Calculated properties

Calculations on FeZnTe2 (R3m) with SevenNet-0 (machine-learned potential) (remark: not the ground state) yield a volume of 28.8 Å³ per atom.

Calculations on AlGa3As4 (P3m1) (uniaxial strain ∥ [0001]: +0.75%) with GGA-PBE yield a volume of 23.8 Å³ per atom.

Calculations on Co4TmB (P6/mmm) with GGA-PBE yield a volume of 12.2 Å³ per atom.

With LDA, we obtain for Sc4InN5 (Immm) a volume of 11.2 Å³ per atom.

With GGA-PBE, we obtain for PdTeSe (C2/m) (uniaxial strain ∥ [010]: +1.5%) a volume of 22.9 Å³ per atom.

Calculations on MoTiLi2O6 (P4/mmm) (at 20 gigapascals) with GGA-PBE yield a volume of 10.5 Å³ per atom.

With GGA-PBEsol, we obtain for magnesium oxide (MgO) (R-3m) a volume of 9.4 Å³ per atom. When MgO (Fm-3m) is measured, the volume is 9.34 Å³/atom (diffraction).

With GGA-PBE, we obtain for Ga2AlSbAs2 (P3m1) a volume of 25.9 Å³ per atom.

With r²SCAN, we obtain for alpha-quartz SiO2 (P3121) a volume of 12.6 Å³ per atom. Experimentally, SiO2 (P3121) has a volume of 12.62 Å³/atom (diffraction).

Calculations on CsIn4Se3 (P4/mmm) with PET-OMAD-S (machine-learned potential) yield a volume of 33.1 Å³ per atom.

Calculations on cubic rubidium tin iodide with SevenNet-0 (machine-learned potential) yield a volume of 48.7 Å³ per atom. When RbSnI3 (Pnma) is measured, the volume is 41.84 Å³/atom (diffraction).

Calculations on V10Sn3Si3 (P-62m) with r²SCAN yield a volume of 15.0 Å³ per atom.

Calculations on HfNbRu2Mo4 (P4/mmm) with SevenNet-0 (machine-learned potential) yield a volume of 16.2 Å³ per atom.

Calculations on Sn2SeTe (R-3m) (at 1.5 gigapascals) with PET-OMat-S (machine-learned potential) yield a volume of 29.2 Å³ per atom.

With PET-OMat-S (machine-learned potential), we obtain for Ga5In2As2Sb5 (Cm) (under biaxial strain of -1% in the (100) plane) a volume of 29.4 Å³ per atom.

Calculations on SnSc2NiO6 (P-6m2) with rigid-ion Morse (force field) (remark: doubtful: it relaxed to a cell whose proportions differ from the given one's by over 8%) yield a volume of 12.3 Å³ per atom.